We ran r2SCAN on Na2VNbO6 [Fm-3m, #225] (remark: doubtful) and found that its hole effective mass (harmonic mean over directions) is 1.550 m_0.

When Mo2SSe3 [Pmn21] (-2.4% biaxial strain in the (001) plane) is calculated with r2SCAN+D3(BJ), the a is 3.190 Å, the cell length b is 5.521 Å, the unit cell dimension c is 13.01 Å, the density is 6.683 g/cm3, the mean nearest-neighbour distance is 2.447 Å and the d_min(S–first shell) is 2.384 Å.

We ran PBEsol on rock-salt LiCl [Fm-3m] and found that its calculated energy band gap is 6.37 eV. Experiment gives it a band gap of 9.4 eV (NaCl structure).

When ordered AlSb0.25As0.75 [P-43m, #215] (lattice fixed to that of Ga4SbAs3) is calculated with PBE, the calculated minimum direct band gap is 0.743 eV.

We ran PBEsol on Al2PN [P-4m2, #115] (remark: without LO-TO splitting) and found that its highest-frequency Γ mode without LO–TO splitting is 534 cm-1.

We ran PBEsol on SnGeSb2Te5 [Cm, #8] (+2% equibiaxial strain in (010), other strain components zero) and found that its mean nearest-neighbour distance is 2.896 Å, its d_min(Te–first shell) is 2.817 Å and its longest Te bond length in the first coordination shell is 3.396 Å.

When MnP-type FeAs is calculated with r2SCAN (remark: doubtful), the mean density of states in a window of roughly ±0.2 eV centred on EF is 0.093 states/eV per atom.

We ran PET-OMAD-S (machine-learned potential) on NiAs-type NiBi [P63/mmc] (+2% uniaxial strain along [0001]) and found that its lowest Γ-point phonon frequency excluding acoustic modes (imaginary reported as negative) is 95.12 cm-1.

We ran PBE on HfSi3O8 [Fmm2] (remark: doubtful: it includes the strain energy of another functional's geometry) and found that its formation energy is -2.86 eV atom⁻¹.

When wurtzite AlN [P63mc, #186] (under uniaxial strain of -2.4% in the [11-20] direction, other dimensions fixed) is calculated with PET-MAD-S 1.6 (machine-learned potential), the ΔE vs. the undeformed cell is 7.237 meV per atom and the axial stress under uniaxial loading (tensile positive) is -9.641 GPa.

When YSc4InN6 [Cm, #8] is calculated with LDA, the calculated energy band gap is 0.50 eV.

When CdSTe4 [Pmn21, #31] is calculated with SevenNet-0 (machine-learned potential) (remark: doubtful: it relaxed to a cell whose proportions differ from the given one's by over 8%), the lowest Γ-point phonon frequency excluding acoustic modes (imaginary reported as negative) is -80.31 cm-1.

When NbVO5 [Cm, #8] (ε_biax = +0.8% in the (001) plane) is calculated with PBEsol, the longest Nb bond length in the first coordination shell is 2.163 Å and the out-of-plane strain normal to (001) is -0.712 %.

We ran LDA on a nanosheet of HfZrSeS3O2 (remark: doubtful) and found that its electron affinity χ is 4.36 eV.

We ran PBE+U on GdMnP [P-62m, #189] and found that its calculated E_CBM − E_VBM over the mesh k-points only (may exceed the true Eg, taken as 0 if below 0.1 eV) is 0.00 eV.

We ran PBEsol on HfIr2 [Fd-3m, #227] and found that its density is 19.06 g/cm3, its mean nearest-neighbour distance is 2.737 Å, its a is 7.320 Å and its mean distance between the iridium site and the 6 closest atoms is 2.588 Å.

When ordered Ge0.5Si2.5N4 [I-4, #82] (ε_biax = +1% in the (110) plane) is calculated with GFN1-xTB (tight binding), the average electron effective mass is 1.00 m_0.

We ran PBE on thortveitite-type Mg2As2O7 (ε_biax = +1% in the (001) plane) and found that its ΔE vs. the undeformed cell is 0.966 meV per atom and its average of the two in-plane principal stresses (tension taken as positive) is 1.383 GPa.

We ran PBEsol on matlockite-type SrFBr [P4/nmm, #129] (under uniaxial strain of -3% in the [110] direction, other dimensions fixed) and found that its average electron effective mass is 0.32 m_0.

When HfNb5N6 [P-6m2, #187] is calculated with vdW-DF2, the mean density of states in a window of roughly ±0.4 eV centred on EF is 0.272 states/eV per atom.

When RbAlO2 [Fd-3m, #227] is calculated with LDA, the cell volume per atom is 15.8 Å³/atom. As measured, RbAlO2 (Fd-3m) has a volume of 15.47 Å³/atom (diffraction).

When cubic SrTiO3 (at p = 6 GPa) is calculated with rigid-ion Morse (force field), the cell volume per atom is 11.7 Å³/atom. Measurements on SrTiO3 (Pm-3m) at ambient pressure find a volume of 11.85 Å³/atom (diffraction).

We ran HSE06 on MgGa2PbO6 [R-3, #148] (at p = 3 GPa) and found that its calculated minimum direct band gap is 3.608 eV.

We ran PET-OMAD-S (machine-learned potential) on GaAl2P2As [P3m1, #156] and found that its formation energy is -0.47 eV atom⁻¹.